Q: What does r²SCANh give for Mg3BN3 (space group P4/mmm) (at 12 GPa)?
A: The calculated electronic band gap is 1.24 eV.

Q: What does r2SCAN meta-GGA give for SrLaAg2Si2 (space group P-3m1)?
A: The V/N is 24.4 Å^3/atom.

Task: estimate the r2SCAN meta-GGA result for cubic HfInMgPd (space group #216) (remark: doubtful).
Answer: mean Fermi velocity ⟨v$_F$⟩ 6.254 10⁵ m/s

Task: estimate the GGA-PBEsol result for orthorhombic Al$_4$HgSr$_2$Zn$_3$ (space group #38).
Answer: E$_f$ -0.32 eV/atom

Task: estimate the r2SCAN meta-GGA result for KGaSe3 (space group Cmc21).
Answer: ω$_{max}$(Γ) of the simulation cell 224.8 cm^-1

Task: estimate the rVV10 result for monoclinic Se$_4$Sn$_2$Te$_2$Ti (space group #12) (at 3 GPa).
Answer: density of states within about 0.2 eV of the Fermi energy 0.414 states/eV per atom

Task: estimate the PET-OMat-S (machine-learned potential) result for Hf3SnO8 (space group C2/m).
Answer: V/N 12.7 Å^3/atom

Q: What does SevenNet-l3i5 (machine-learned potential) give for trigonal Ag$_2$Ge$_2$LaSr (space group #164)?
A: The lowest optical phonon frequency at Γ (imaginary shown as negative) is 34.26 cm^-1.

Q: What does r2SCAN meta-GGA give for Rh2Ga2Sn (space group P-3m1)?
A: The V/N is 16.9 Å^3/atom.

Q: What does GGA-PBEsol give for tetragonal CaHf$_2$N$_4$Sr (space group #99) (+1.6% biaxial strain in the (001) plane, other dimensions held) (remark: without LO-TO splitting)?
A: The highest phonon wavenumber at q = 0 (without LO–TO splitting) is 732 cm^-1.

Q: What does ωB97X give for monoclinic Ag$_2$CdGeS$_2$Se$_2$ (space group #5) (remark: doubtful: it includes the strain energy of another functional's geometry)?
A: The Ag$_2$CdGeS$_4$–Ag$_2$CdGeSe$_4$ mixing energy (I$\bar{4}$2m endmembers as reference) is 4.109 meV/atom.

Q: What does r2SCAN meta-GGA give for orthorhombic GeLi$_2$Se$_2$Te (space group #44) (+3% biaxial strain in the (001) plane, other dimensions held) (remark: doubtful)?
A: The one-third of the trace of the high-frequency dielectric tensor is 5.749 and the directionally averaged long-wavelength refractive index is 2.398.

Q: What does r2SCAN meta-GGA give for rhombohedral SSe$_3$Sn$_5$Te (space group #160)?
A: The lowest optical phonon frequency at Γ (imaginary shown as negative) is 31.08 cm^-1.

Q: What does RS-DDH give for orthorhombic As$_2$GaIn$_3$P$_2$ (space group #38) (+3.38% shear strain between [100] and [010])?
A: The calculated electronic band gap is 0.56 eV.

Q: What does r2SCAN meta-GGA give for tetragonal CuKO (space group #139)?
A: The ρ is 3.360 g/cm3, the nearest-neighbor distance averaged over all atoms is 2.112 angstrom, the unit-cell edge length a is 9.245 angstrom, the lattice constant c is 5.488 angstrom and the mean bond length between the K site and its 4 nearest neighbours is 2.729 angstrom.
Experiment gives it a = 9.35, c = 5.44 Å (diffraction). Experiment gives CuKO (KAgO type, I-4m2) a density of 3.27 g/cm³ (directly measured density).

Task: estimate the r2SCAN meta-GGA result for Mg3GaC (space group Pm-3m) (remark: without LO-TO splitting).
Answer: highest phonon wavenumber at q = 0 (without LO–TO splitting) 570 cm^-1